Simulation summary

Task: estimate the GGA-PBEsol result for Si-site Ag (Ag_Si) (site 4 of 4) in SiO₂ in P1 (1 of 8 replaced).
Answer: theoretical widest gap near the Fermi level 4.063 eV and theoretical gap between filled and empty levels 0.383 eV
In the lab, undoped SiO2 (amorphous, fused silica) shows a band gap of 9.0 eV (298 K).

Q: What does GGA-PBE give for Zn-site Ga (Ga_Zn) in Mg₃ZnO₄ in Pm3̄m (1 of 4 replaced)?
A: The theoretical widest gap near the Fermi level is 1.534 eV and the theoretical gap between filled and empty levels is 0.000 eV.

Q: What does WC+SOC give for trigonal Se in P3221 (under +1.6% of biaxial strain in the (0001) plane)?
A: The theoretical widest gap near the Fermi level is 0.472 eV and the theoretical gap between filled and empty levels is 0.472 eV.
Experiment gives unstrained Se (P3121) a band gap of 1.79 eV.

Q: What does HSE06@PBE give for a neutral H vacancy in tetragonal CsHF2 in I4/mcm (32-atom cell)?
A: The theoretical widest gap near the Fermi level is 4.203 eV, the theoretical gap between filled and empty levels is 4.201 eV, the net spin moment of the cell is 1 μB and the largest spin moment on one atom is 0.376 μB.

Q: What does GGA-PBEsol give for neutral antisite Sn on the Hf sublattice (Sn_Hf) (8-fold site) in Hf₂SnSiO₈ in I4̄m2 (cell size N_atoms = 24)?
A: The theoretical widest gap near the Fermi level is 2.372 eV and the theoretical gap between filled and empty levels is 2.372 eV.

Task: estimate the HSE result for neutral antisite Se on the Pd sublattice (Se_Pd) (site 1 of 2) in PdSeS in P2₁/c (cell size N_atoms = 24).
Answer: theoretical widest gap near the Fermi level 0.600 eV and theoretical gap between filled and empty levels 0.600 eV
In experiments on undoped PdSeS (alloy, Pbca), the band gap is 0.65 eV.

Q: What does GGA-PBEsol give for Sb-site Se (Se_Sb) (site 3 of 5) in GaAl₄Sb₅ in R3m (1 of 20 replaced) (remark: doubtful)?
A: The theoretical widest gap near the Fermi level is 0.311 eV.
Experiment gives Al0.8Ga0.2Sb (alloy, F-43m) a band gap of 1.49 eV (300 K, cast ingot, p-type 8.6e17 to 2.8e18 cm-3, optical).

Task: estimate the HSE03 result for Sn-site Sb (Sb_Sn) (4-fold site) in GeSn₅N₈ in F4̄3m (doped with 20% antimony).
Answer: theoretical widest gap near the Fermi level 0.488 eV and theoretical gap between filled and empty levels 0.000 eV

Q: What does HSE give for Si₃GeSn₂ in Imm2?
A: The theoretical widest gap near the Fermi level is 0.786 eV and the theoretical gap between filled and empty levels is 0.786 eV.

Task: estimate the LAK result for Mg-site Bi (Bi_Mg) in MgSc₂Se₄ in I4₁/amd (1 of 4 replaced).
Answer: theoretical widest gap near the Fermi level 1.215 eV and theoretical gap between filled and empty levels 0.000 eV
Experimentally, MgSc2Se4 (Fd-3m) has an optical gap of 2.3 eV (a weak edge, below a stronger one near 2.8 eV, at 295 K, from a Tauc plot of absorption, on a powder).

Task: estimate the GGA-PBEsol result for Zn at the B position in calcite-type aluminum orthoborate (1 in every 8 substituted).
Answer: theoretical widest gap near the Fermi level 5.242 eV and theoretical gap between filled and empty levels 0.000 eV

Q: What does AM05 give for Al₄PSbAs₂ in I4̄?
A: The theoretical widest gap near the Fermi level is 1.041 eV and the theoretical gap between filled and empty levels is 1.041 eV.

Task: estimate the GGA-PBEsol result for alpha-Li₃AlH₆.
Answer: theoretical widest gap near the Fermi level 3.364 eV and theoretical gap between filled and empty levels 3.364 eV

Q: What does PW91 give for an O substitutional (O_C) in cubic diamond (C) (1 of 32 replaced)?
A: The theoretical widest gap near the Fermi level is 1.622 eV and the theoretical gap between filled and empty levels is 1.151 eV.
As measured, undoped C (diamond, Fd-3m) has a band gap of 5.48 eV (CVD).

Task: estimate the HSE03 result for a neutral O vacancy (site 1 of 4) in CuH2AsO4 in Pna21 (32-atom cell).
Answer: theoretical widest gap near the Fermi level 2.141 eV and theoretical gap between filled and empty levels 2.141 eV

Task: estimate the GGA-PBE result for As-site Sn (Sn_As) in wurtzite AlAs in P6₃mc (1 of 18 replaced).
Answer: theoretical widest gap near the Fermi level 1.438 eV and theoretical gap between filled and empty levels 0.000 eV
As measured, undoped AlAs (F-43m) has a band gap of 2.16 eV (approximate).

Q: What does HSE06@PBE give for cubic perovskite BaZrO₃?
A: The theoretical widest gap near the Fermi level is 5.100 eV and the theoretical gap between filled and empty levels is 5.100 eV.
Experimentally, BaZrO3 (Pm-3m) has a band gap of 4.74 eV (cubic perovskite, UV-visible transmittance).

Task: estimate the PBE+D3(BJ) result for a neutral vacancy on the Bi sublattice (V_Bi) (site 2 of 3) in Bi₄O₄Cl₃Br in Amm2 (cell size N_atoms = 24).
Answer: theoretical widest gap near the Fermi level 2.616 eV and theoretical gap between filled and empty levels 0.000 eV

Q: What does HSE06+D3(BJ)-ATM give for Ca-site Lu (Lu_Ca) in CsCaCl₃ in Cmmm (-1.5% biaxial strain in the (110) plane (indexed on the ordered cell), 1 in 6)?
A: The theoretical widest gap near the Fermi level is 6.316 eV, the theoretical gap between filled and empty levels is 0.000 eV and the largest spin moment on one atom is 0.302 μB.

Task: estimate the GGA-PBEsol result for a neutral vacancy on the Rb sublattice (V_Rb) in RbAuSe in Cmcm (biaxially strained by +1.6% in the (100) plane, cell of 24 atoms) (remark: doubtful: the moment doesn't fit the electron count, so bands are partly filled on this k-mesh).
Answer: theoretical widest gap near the Fermi level 1.740 eV and theoretical gap between filled and empty levels 0.000 eV

Task: estimate the HSE03 result for Pt-site Ga (Ga_Pt) (next to 3 S and 3 Se) in a sheet of Pt₄S₄TeSe₃ (doped with 8.33% gallium) (remark: doubtful: the cells may be in different spin or electronic states, so their differences needn't come from the stated change).
Answer: theoretical widest gap near the Fermi level 1.506 eV, theoretical gap between filled and empty levels 0.075 eV and net spin moment of the cell 1 μB

Task: estimate the PBE0 result for a neutral vacancy on the Se sublattice (V_Se) in In₂SeS in P3̄m1 (cell size N_atoms = 32).
Answer: theoretical widest gap near the Fermi level 1.637 eV and theoretical gap between filled and empty levels 1.637 eV

Q: What does r2SCAN+rVV10 give for As substituting for O (site 2 of 3) in TiSi3O8 in Immm (1 in 24) (remark: doubtful)?
A: The theoretical widest gap near the Fermi level is 0.555 eV.

Q: What does HSE give for Li2CuO2 in Immm (remark: doubtful)?
A: The theoretical widest gap near the Fermi level is 2.897 eV.